Calculated properties

Q: What does DFT (PBEsol) give for TiCoAg (I4mm) (under 7.5 GPa pressure)?
A: The volume per atom is 13.5 Å³/atom.

Q: What does DFT (r2SCAN) give for PbHgZnTe3 (I4mm) (at 2 GPa)?
A: The volume per atom is 28.0 Å³/atom.

Q: What does hybrid DFT (HSE06) give for SrNi$_2$P$_2$ (I4/mmm)?
A: The volume per atom is 16.7 Å³/atom.

Q: What does DFT (r2SCAN) give for Ca$_2$LaBiO$_6$ (R$\bar{3}$)?
A: The volume per atom is 15.5 Å³/atom.

Task: estimate the MACE-MPA-0 (machine-learned potential) result for ScAgCr2O8 (I-4m2) (at 12 GPa).
Answer: volume per atom 11.8 Å³/atom

Task: estimate the DFT (r2SCAN) result for Nb$_2$V$_2$B$_3$ (C2/m).
Answer: volume per atom 12.3 Å³/atom

Q: What does DFT (r2SCAN) give for Hf$_4$CoNi$_3$Ge$_4$ (I$\bar{4}$2m) (biaxially strained by -2% in the (001) plane)?
A: The volume per atom is 14.9 Å³/atom.

Q: What does DFT (PBEsol) give for CaPdPO$_6$ (P312)?
A: The volume per atom is 11.3 Å³/atom.

Q: What does PET-OMAD-S (machine-learned potential) give for ordered Cd$_{0.75}$Hg$_{0.25}$S (Amm2) (biaxially strained by -1.5% in the (010) plane)?
A: The volume per atom is 25.9 Å³/atom.

Q: What does DFT (r2SCAN) give for Ru$_2$CuAl$_6$ (Immm)?
A: The volume per atom is 16.4 Å³/atom.

Q: What does TM give for LaMn3O4 (Pm-3n)?
A: The volume per atom is 12.2 Å³/atom.

Q: What does r2SCAN+rVV10 give for Pd2Se3 (R-3m)?
A: The volume per atom is 18.9 Å³/atom.

Task: estimate the MACE-MPA-0 (machine-learned potential) result for AgZn2AlTe4 (I-42m).
Answer: volume per atom 30.7 Å³/atom

Task: estimate the MACE-MPA-0+D3(BJ) (machine-learned potential) result for SrCu$_2$O$_2$ (I4$_1$/amd) (uniaxially strained by +1.5% along [110]).
Answer: volume per atom 14.5 Å³/atom

Task: estimate the rev-vdW-DF2 result for W$_2$Sn$_3$SSe$_9$ (P3m1).
Answer: volume per atom 23.6 Å³/atom

Q: What does DFT (PBEsol) give for YWF$_6$ (Fm$\bar{3}$m) (biaxially strained by +0.5% in the (001) plane)?
A: The volume per atom is 18.5 Å³/atom.

Q: What does MEAM (force field) give for MoPd$_8$ (I4/mmm) (biaxially strained by -0.75% in the (001) plane)?
A: The volume per atom is 14.7 Å³/atom.

Q: What does DFT (r2SCAN) give for Ti$_5$NbRu$_6$ (Immm)?
A: The volume per atom is 14.6 Å³/atom.

Task: estimate the LAK result for K$_2$CP$_2$ (C2/m).
Answer: volume per atom 28.8 Å³/atom

Task: estimate the LAK result for rock-salt TaC (Fm-3m) (-3.6% biaxial strain in the (111) plane).
Answer: volume per atom 10.8 Å³/atom
When unstrained TaC (Fm-3m) is measured, the volume is 11.04 Å³/atom (diffraction).

Task: estimate the r2SCAN-L result for Sc$_5$Ag$_4$Sn (P4/mmm).
Answer: volume per atom 20.6 Å³/atom

Task: estimate the rMS-RPBEl result for BeSe2 (P63/mmc) (at 2 GPa).
Answer: volume per atom 18.8 Å³/atom

Task: estimate the DFT (PBEsol) result for Ce$_2$O$_2$Cl$_5$ (Cmmm) (biaxially strained by -0.75% in the (010) plane).
Answer: volume per atom 25.9 Å³/atom

Q: What does rMS-RPBEl give for Hf$_2$Pd$_3$Ag (P4mm)?
A: The volume per atom is 17.1 Å³/atom.

Task: estimate the EAM (force field) result for MgPd$_4$Pt$_4$ (I4/mmm).
Answer: volume per atom 15.1 Å³/atom

Task: estimate the hybrid DFT (HSE06) result for Mg2BeZn2Te5 (I-4m2).
Answer: volume per atom 29.3 Å³/atom

Task: estimate the DFT (r2SCAN) result for VReFe4 (F-43m).
Answer: volume per atom 12.5 Å³/atom

Task: estimate the PET-OMat-S (machine-learned potential) result for Nb$_4$Co$_3$Ni$_3$Ga$_2$ (Pm).
Answer: volume per atom 13.4 Å³/atom

Task: estimate the PET-OMAD-S (machine-learned potential) result for Hg2PbBi5 (Cm) (+2.4% biaxial strain in the (010) plane).
Answer: volume per atom 29.4 Å³/atom

Q: What does PET-MAD-S 1.6 (machine-learned potential) give for Pb$_2$HfSe$_4$ (I4/mmm)?
A: The volume per atom is 29.0 Å³/atom.

Q: What does DFT (PBEsol) give for LaFe$_3$Ge$_2$ (P6$_3$/mmc) (without spin polarization)?
A: The volume per atom is 15.9 Å³/atom.

Task: estimate the optB88-vdW result for Rb$_2$O (Pnma).
Answer: volume per atom 23.8 Å³/atom
In experiments on Rb2O (Fm-3m), the volume is 25.52 Å³/atom (diffraction).